DFT results

Crystal, Space group, Case, Theory, Remark, Result, experiment
Li2AuSn, F-43m, -, r2SCAN, -, volume 17.0 Å³/atom, volume = 16.68 Å³/atom (diffraction)
4H-ZnSe, -, -, PBE, -, volume 23.6 Å³/atom, ZnSe (F-43m): volume = 22.55 Å³/atom (diffraction)
CsMnI3, P63/mmc, "-3.6% biaxial strain in the (0001) plane, other dimensions held", PBE+U, -, largest spin moment on one atom 4.562 μB, "unstrained CsMnI3 (P63/mmc): ordered moment = 3.7 μB (for Mn, at a low temperature, by neutron scattering)"
W₂MoO₉, "Cmmm, orthorhombic", -, r2SCAN, doubtful, mean electron effective mass 0.26 m_e, -
HfVO4, P-4m2, -, PBE, -, lowest optical phonon at the zone centre (negative if imaginary) -157.4 cm⁻¹, -
HfGeO4, Cmmm, -, MACE-MPA-0 (machine-learned potential), without LO-TO splitting, highest zone-center phonon frequency 763 cm-1, -
Sr₂HfRuO₆, "P4/mbm, tetragonal", "(001)-plane biaxial strain: +2%, cell clamped out of plane", r2SCAN, -, mean distance to the nearest neighbour 2.154 Å; shortest distance from Ru to its first shell of neighbours 2.013 Å; longest distance from Ru to its first shell of neighbours 2.019 Å, -
Ge₂HfNbO₆, "I4mm, tetragonal", at 6 GPa, LDA, -, calculated band gap 0.00 eV, -
In₂Ga₃Al₃N₈, "Pm, monoclinic", -, PET-OMAD-S (machine-learned potential), without LO-TO splitting, highest zone-center phonon frequency 734 cm-1, -
RbBe2BO3F2, R32, at 5 GPa, HSE06@PBE, -, calculated smallest direct gap 8.901 eV, RbBe2BO3F2 (R32) at ambient pressure: optical gap = 8.18 eV (UV absorption edge)
fluorite-type BaF₂, -, +1.6% uniaxial deformation along [111], PBEsol0, -, calculated smallest direct gap 9.327 eV, unstrained BaF2 (Fm-3m): smallest direct gap = 11.0 eV (far-UV reflectance)
CuAlSiSe4, I-4, -1.5% biaxial strain in the (001) plane, PBE, -, lattice constant a 5.437 Å; lattice constant c 10.85 Å; density 4.497 g/cm³; mean distance to the nearest neighbour 2.351 Å; shortest distance from Se to its first shell of neighbours 2.318 Å; longest distance from Se to its first shell of neighbours 2.440 Å, unstrained CuAlSiSe4 (tetragonal): density = 4.23 g/cm³
Ga6PAs5, P3m1, -, LDA, -, formation energy -0.32 eV/atom, -
In₂AlP₂Sb, "Imm2, orthorhombic", -, PBE0, -, calculated smallest direct gap 1.782 eV, -
ordered Ge₀.₉Si₀.₁, "R3m, rhombohedral", -, r2SCAN, -, volume 22.6 Å³/atom, -
Ga₂AlP₃, "I-4m2, tetragonal", -0.5% uniaxial deformation along [100], HSE06@PBE, -, calculated smallest direct gap 2.510 eV, -
C15 CaPd₂, "Fd-3m, cubic", at 1.5 GPa, PBE+SOC, -, density of states within about 0.2 eV of the Fermi level 0.571 states/eV per atom, -
GaAlPBi, "Ima2, orthorhombic", -, MS2, doubtful: it includes the strain energy of another functional's geometry, energy relative to the Pmm2 order 11.51 meV/atom, -
Pt2Co2SiGe3, Pm, -, PET-OMat-S (machine-learned potential), -, volume 14.7 Å³/atom, -
PdCo, P-3m1, -3% biaxial strain in the (0001) plane, PBE, not the ground state, strain normal to the (0001) plane 2.394 %, -
Mg₂CrO₄, "I4/mmm, tetragonal", using the Cd₂CrO₄ cell parameters, PBE, -, mean distance to the nearest neighbour 1.967 Å; mean distance from the Mg site to its first shell of neighbours 2.064 Å, -
SrAgSF, "P4/nmm, tetragonal", -, r2SCAN, doubtful, hole mass (harmonic mean over directions) 0.890 m_e, -
chalcopyrite AgGaS₂, -, -, LDA, -, bulk modulus 79 GPa, bulk modulus = 67 GPa (chalcopyrite)
AgBiCrMoO8, I-4, "-3% biaxial strain in the (110) plane, other dimensions held", CHGNet 0.3.0 (machine-learned potential), -, "energy relative to the unstrained cell 11.45 meV/atom; mean in-plane stress, positive in tension -5.141 GPa", -
AlH₃, "R-3c, rhombohedral", ε_biax = -2.4% in the (0001) plane, LDA, without LO-TO splitting, highest zone-center phonon frequency 1895 cm-1, -
beta-MnO₂, -, ε_biax = +1.2% in the (001) plane, PW91, doubtful: it includes the strain energy of another functional's geometry, energy relative to the unstrained cell -5.095 meV/atom, -
TaWTiN3, P-6, -, PBE, -, calculated band gap 0.00 eV, -
SrPbHf2O6, P4/mmm, -, PBE, -, formation energy -2.97 eV/atom, -
Pt₂Ni₆GeSi₇, "Pm, monoclinic", "(001)-plane biaxial strain: -3%, cell clamped out of plane", r2SCAN, -, "density of states within about 0.4 eV of the Fermi level 0.277 states/eV per atom; energy relative to the unstrained cell 33.72 meV/atom; mean in-plane stress, positive in tension -15.02 GPa", -
Cr₃TlB₄, "Pmmm, orthorhombic", -, LDA, -, formation energy -0.19 eV/atom, -
CuAu-ordered GaAs₀.₅Sb₀.₅, "P-4m2, tetragonal", -, PET-OMAD-S+D3(BJ) (machine-learned potential), -, elastic constant C44 45.47 GPa; Poisson's ratio (Hill average) 0.269; Vickers hardness (empirical estimate) 5.088 GPa; longitudinal speed of sound in a polycrystal 4.342 km/s; transverse speed of sound in a polycrystal 2.440 km/s; elastic Debye temperature 277.7 K, -
ordered In₀.₈Ga₀.₂Sb, "R3m, rhombohedral", -1% uniaxial deformation along [11-20], PBE, -, volume 35.1 Å³/atom, -